Simulation summary

Crystal & Symmetry & Functional & Mean atomic volume [Å³ per atom] & experimental value \\
\hline
Ti$_{2}$PtAu & P4/mmm & DFT-PBEsol & 15.6 & - \\
V$_{3}$Bi$_{2}$ & R-3m & DFT-PBEsol & 18.5 & - \\
W2SSe3 & C2/m & r2SCAN+D3(BJ) & 19.9 & - \\
TaNbN & P31m & DFT-r2SCAN & 13.4 & - \\
rock-salt PbSe & Fm-3m & DFT-PBEsol & 28.3 & volume = 28.71 Å³/atom (diffraction) \\
TiPtSi$_{2}$ & Pmn2$_{1}$ & DFT-PBE & 15.5 & - \\
Ta$_{3}$Al$_{2}$SiC$_{5}$ & P1 & DFT-PBEsol & 11.0 & - \\
Pb3SSeTe & P3m1 & DFT-PBE & 30.7 & - \\
Pt4GeSi3 & Pm & DFT-PBE & 15.8 & - \\
Zn2Ge2AsP3 & C2 & DFT-r2SCAN & 20.5 & - \\
matlockite-type BaHCl & - & DFT-PBE & 23.8 & volume = 23.32 Å³/atom (diffraction) \\
Bi$_{4}$Sb$_{2}$STe$_{8}$ & C2/m & rVV10 & 34.4 & - \\